First-principles data

MnFe6Ge (P-6m2), Zn atom occupying a Fe lattice site (site 2 of 2), 1 in 18 by MS-B86bl (remark: doubtful: it includes the strain energy of another functional's geometry) -> ΔE_sub 4.36 eV
ZrTaNi4Si4 (Cmmm) by DFT-PBEsol -> density of states N(E) averaged over approximately E_F ± 0.4 eV 0.573 states/eV per atom, Hill shear modulus 86.32 GPa, isotropic Young's modulus in the Voigt–Reuss–Hill (VRH) scheme 226.5 GPa, highest phonon frequency at q = 0 for the cell used in the calculation 538.2 1/cm, ΔE_mix vs. I4/mmm TaNi2Si2 and I4/mmm ZrNi2Si2 5.358 meV per atom, ν (Hill average) 0.312
K2NaIrH6 (Fm-3m), Cd atom occupying an Ir lattice site, 1 in 4 by DD-PBE0 -> calculated width of the largest electronic gap close to E_F 2.510 eV, calculated energy gap between occupied and unoccupied states 0.000 eV, M_tot per cell 1 μ_B, maximum local spin moment 0.068 μ_B
L10 FeNi (P4/mmm), (110) surface, 8.7 Å film by DFT-PBEsol -> total magnetic moment per atom 1.68 Bohr magnetons per atom
Rb2Li2ZnCdSe4 (C222) by DFT-PBEsol -> ΔH_f -1.05 eV/atom
AgIn2 (Fm-3m), neutral Ag vacancy, 24-atom cell by DFT-r2SCAN -> average nearest-neighbor outward relaxation at the defect site -0.129 Å, maximum change in position of a host atom 0.129 Å
Fe6Co2N (I4/mmm), (101) facet, 8.2 Å film by DFT-PBEsol -> density of states N(E) averaged over approximately E_F ± 0.2 eV 0.997 states/eV per atom, spin polarization around the Fermi energy -44.31 %, maximum local spin moment 2.369 μ_B
ZrTi2Sn2S10 (P3m1), neutral Zr antisite on the Ti site (site 2 of 2), 45-atom cell, from the pure elements by r²SCAN+D3(BJ) -> defect formation energy -1.07 eV
chalcopyrite CdGeP2, Zn atom occupying a Ge lattice site, 1 in 8 by r²SCAN+rVV10 -> calculated width of the largest electronic gap close to E_F 1.285 eV, calculated energy gap between occupied and unoccupied states 0.000 eV; vs observed: undoped CdGeP2 (I-42d): band gap = 1.8 eV
post-perovskite MgGeO3 (Cmcm), Nb substituting for Mg, 1 in 6 by DFT-PBEsol (remark: doubtful: the moment doesn't fit the electron count, so bands are partly filled on this k-mesh) -> M_tot per cell 1.649 μ_B, maximum local spin moment 1.075 μ_B
MgO2 (Pa-3), B substituting for O, 12.5% B by PBEsol+D3(BJ) -> calculated energy gap between occupied and unoccupied states 0.336 eV
SnCoGe (F-43m) by HSEsol -> calculated band gap 0.00 eV
BaMnGa3 (P4/mmm), Ge atom occupying a Ga lattice site, 1 in 18 by MACE-MPA-0 (machine-learned potential) -> ΔE_sub 0.01 eV
Hf4CuZn (P4/mcc), neutral Zn antisite on the Hf site, 24-atom cell, from the pure elements by MACE-MPA-0 (machine-learned potential) -> defect formation energy 0.38 eV
Au2PdSn (I-4m2), (100) facet, 4.1 Å film by DFT-r2SCAN -> mean NN distance 2.762 Å, distance between the top and bottom atomic planes of the slab 2.104 Å, minimum interatomic distance 2.721 Å
V3Mo2 (R-3m) by DFT-r2SCAN -> a-axis length 4.245 Å, lattice constant c 13.57 Å
Ru4SeCl9Br2 (Cm), close pair by rev-vdW-DF2 (remark: doubtful: it includes the strain energy of another functional's geometry) -> pair interaction energy E_int (negative values indicate attraction) 0.080 eV
CoNiCu6 (R3m) by DFT-PBEsol -> a-axis length 2.497 Å, lattice constant c 49.18 Å, volumetric mass density 9.360 g/cm³, mean NN distance 2.477 Å, minimum interatomic distance 2.418 Å
tetragonal Sr2CoOsO6, (100) facet, 8.2 Å film by SOGGA -> density of states N(E) averaged over approximately E_F ± 0.2 eV 0.894 states/eV per atom, spin polarization around the Fermi energy -5.58 %, maximum local spin moment 2.526 μ_B
ADP (H6PNO4) (I-42d), C atom occupying a N lattice site, 1 in 4 by DFT-HSE06 -> calculated width of the largest electronic gap close to E_F 5.857 eV, calculated energy gap between occupied and unoccupied states 1.074 eV, M_tot per cell 1 μ_B, maximum local spin moment 0.226 μ_B; vs observed: undoped H6PNO4 (I-42d): optical gap = 6.8 eV (approximate one-photon absorption edge)
MgCd2Se3 (Imm2) by PET-OMat-S (machine-learned potential) -> average volume per atom 28.9 Å³ per atom
VSe5 (Cmcm), sheet, 1 layer by MS-B86bl -> total magnetic moment per atom 0.17 Bohr magnetons per atom
La4Sn3 (I-43d) by DFT (LDA) (remark: doubtful: the average over energy may be far from the value at the Fermi level itself, and can even change the other way) -> density of states N(E) averaged over approximately E_F ± 0.4 eV 0.660 states/eV per atom
ZrGeSSe3 (Cmc21), 2D form, 1 layer by r²SCAN+D3(BJ) -> calculated band gap 1.34 eV